hexagonal caesium manganese bromide (space group P63/mmc) / PBEsol (remark: not the ground state) / enthalpy of formation: -1.34 eV per atom
LiNbO3-type magnesium titanium trioxide, bromine-on-oxygen substitution (BrO), sublattice concentration 1/24 / SCAN+rVV10 / total spin magnetic moment of the cell: 1 Bohr magnetons / maximum local spin moment: 0.718 Bohr magnetons
cubic NiTl2OsO6 (space group Fm-3m), indium-on-nickel substitution (InNi), sublattice concentration 1/4 / PBEsol (remark: not the ground state; doubtful: the moment doesn't fit the electron count, so bands are partly filled on this k-mesh) / total spin magnetic moment of the cell: 6.476 Bohr magnetons / maximum local spin moment: 1.601 Bohr magnetons
Y4Sn3Si5 (space group C2) / HISS (remark: doubtful: the cell and its end members may not have kept one structure) / enthalpy of mixing ΔH_mix from the I41/amd end members YSi2 and YSn2: 78.49 meV atom⁻¹
triclinic Mg2Hg4S2Te3Se (space group P1) / r²SCAN / average electron effective mass: 0.07 m_e
tetragonal MgCd2ZnSe4 (space group P-42m) / WC / theoretical max. energy gap near EF: 1.150 eV / theoretical gap between the highest occupied and lowest unoccupied levels: 1.150 eV
Nb6RuAu (space group Pm-3), Ag substituting for Au, 1 in 4 / PBEsol / substitution energy: 1.20 eV
tetragonal cupric sulfate (101) (space group P-42c), film 7.9 angstroms in thickness / HSEsol / net magnetic moment μ: 0.17 μ_B/atom
orthorhombic ScPd (001) (space group Cmcm), film 8.9 angstroms in thickness / MS-PBEl / theoretical Eg: 0.00 eV [expt.: bulk ScPd (CsCl type, Pm-3m): band gap 0 eV (a metal, no gap)]
hexagonal Au2Zn3Sn2 (space group P63/mmc), gallium-on-gold substitution (GaAu) (11-fold site), sublattice concentration 1/12 / r²SCAN / lattice parameter a: 4.480 Å / c lattice constant: 15.97 Å / average bond length at the dopant site (11 nearest neighbors): 2.803 Å / change in average atomic volume: 0.115 %
hexagonal ScRuSi (10-10), film 11.9 angstroms in thickness / HSE06 / theoretical Eg: 0.00 eV [expt.: bulk ScRuSi (Pnma): band gap 0 eV (a metal, no gap)]
CuInSn, (101) film, ~11 Å slab cut parallel to {111} of the cubic parent structure, with Au occupying the outermost In sites / PBEsol / theoretical Eg: 0.00 eV
cubic Cs2LiCoC6N6 (space group Fm-3m), neutral antisite nitrogen on the carbon sublattice (NC), supercell size: 32 atoms / r²SCAN / total spin magnetic moment of the cell: 1 Bohr magnetons / maximum local spin moment: 0.683 Bohr magnetons
trigonal Pb6STe5 (10-10) (space group P-3m1), film 7.8 angstroms in thickness / vdW-DF-cx / theoretical Eg: 0.53 eV
tetragonal Pd8Al (001) (space group I4/mmm), film 7.7 angstroms in thickness / vdW-DF / workfunction: 4.91 eV
tetragonal MgCoB (101) (space group P4/nmm), film 11.9 angstroms in thickness / HSE06 (remark: doubtful: it includes the strain energy of another functional's geometry) / surface energy σ: 2.11 J m⁻²